- GaB2NSb2 (P3m1): r²SCAN+SOC near-Fermi-level density of states (DOS, window half-width ≈ 0.2 eV) 0.071 states/eV per atom
- SbTeSe3 (P2_1/m), under 3 GPa pressure: DFT-PBEsol (remark: doubtful: the cell's symmetry or starting geometry may have kept it from a lower structure) near-Fermi-level density of states (DOS, window half-width ≈ 0.2 eV) 0.367 states/eV per atom
- MnFe3Al2 (Cmmm), under 8 GPa pressure: PBEsol+DMFT maximum dynamically screened moment of a d shell in the paramagnetic state 1.653 μB, max. instantaneous d moment 2.427 μB, quasiparticle mass enhancement 1/Z 2.629
- Ta2AuNiCu2In2 (P-4m2): DFT-r2SCAN elastic constant C33 191.0 GPa, elastic constant C44 75.33 GPa, isotropic Poisson ratio (VRH) 0.381, longitudinal wave velocity of the polycrystalline aggregate 4.215 km s⁻¹, v_t (polycrystal) 1.847 km s⁻¹, Θ_D (elastic) 246.9 K
- FeSn (P6/mmm): PBEsol+DMFT computed band gap 0.00 eV; vs measured: band gap 0 eV (metallic, no gap)
- C4H12Br4CuN2 (C2/c), under 3 GPa pressure: SevenNet-0+D3(BJ) (machine-learned potential) volume per atom 10.4 Å^3/atom
- Zr2WTi2C5 (R-3m), 25% unlike-species pairs, R-3m ordering: DFT-r2SCAN volume per atom 11.3 Å^3/atom
- S (C2/m), at 2 GPa: rev-vdW-DF2 volume per atom 21.1 Å^3/atom; vs measured: S (Fddd) at ambient pressure: volume 25.76 Å³/atom (298 K, diffraction)
- InSbSSe2 (P3m1), +1% axial strain in the [11-20] direction: rev-vdW-DF2 optical absorption threshold at 10 per micron 1.499 eV, reflectance R at λ = 589 nm 43.60 %, refractive index n (λ = 589 nm) 3.900, k at 589 nm 1.911, refractive index n (λ = 193 nm) 1.193, k at 193 nm 1.577
- ordered GeSe0.5Te0.5, 2D sheet, isotropic in-plane strain of +1.5%: DFT (LDA) (remark: doubtful) ionization potential 4.55 eV
- C4H12Br4FeP (F-43m), +2% (001) biaxial strain, out-of-plane dimension fixed: DFT (LDA) largest single-site spin moment (m_max) 3.575 μB
- Pt6Ga8Si (R-3): DFT-PBEsol E_form -0.60 eV atom⁻¹
- PdCu5Sn2 (Pmm2): mBEEF (remark: doubtful: it includes the strain energy of another functional's geometry) E_form -0.14 eV atom⁻¹
- Hf2AlN (R3m): AM05 near-Fermi-level density of states (DOS, window half-width ≈ 0.2 eV) 0.359 states/eV per atom, average electron speed at the Fermi level 5.004 10⁵ m/s
- Pb5Si10C (P3m1), using the Sn5Si10C cell parameters: HSEsol computed band gap 0.00 eV
- LaRuCrSi2 (I-4m2): PET-OMat-S (machine-learned potential) min. optical phonon freq. at Γ (imag. as negative) 133.9 1/cm
- WNb5Al2 (P-4m2): r²SCAN+D3(BJ) (remark: doubtful: it includes the strain energy of another functional's geometry) E_form -0.19 eV atom⁻¹
- KIrF6 (R-3m): DFT-r2SCAN volume per atom 14.9 Å^3/atom
- NiTlTe (C2/m): DFT-r2SCAN E_form -0.13 eV atom⁻¹
- SrCaFeGeO6 (P4_2/mmc): TM (remark: doubtful: it includes the strain energy of another functional's geometry) relative energy vs. F-43m ordering -13.82 meV/atom
- lakargiite (CaZrO3), +1.6% equibiaxial strain in (010): DFT-HSE06 lattice parameter along the a axis 5.855 angstrom, cell length b 7.941 angstrom, c lattice constant 5.671 angstrom, density ρ 4.517 g/cc, avg. NN distance r_NN 2.152 angstrom, shortest Zr nearest-neighbour distance 2.087 angstrom; vs measured: CaZrO3 (perovskite, Pnma): a = 4.02 Å (on the paper's own axes); unstrained CaZrO3 (perovskite type, Pnma): density 4.621 g/cm³ (X-ray cell volume)
- LaZrPd6 (P4/mmm), -0.75% axial strain in the [100] direction: MACE-MPA-0 (machine-learned potential) strain energy E_s 0.495 meV/atom, σ_uniaxial (tensile > 0) -1.191 GPa
- Hf3TiBi2As2 (P-3m1), P-3m1 order with 0% unlike pairs: DFT-HSE06 computed band gap 0.00 eV
- Hf2Pd3Si4 (P-3m1): PET-OMat-S (machine-learned potential) volume per atom 18.1 Å^3/atom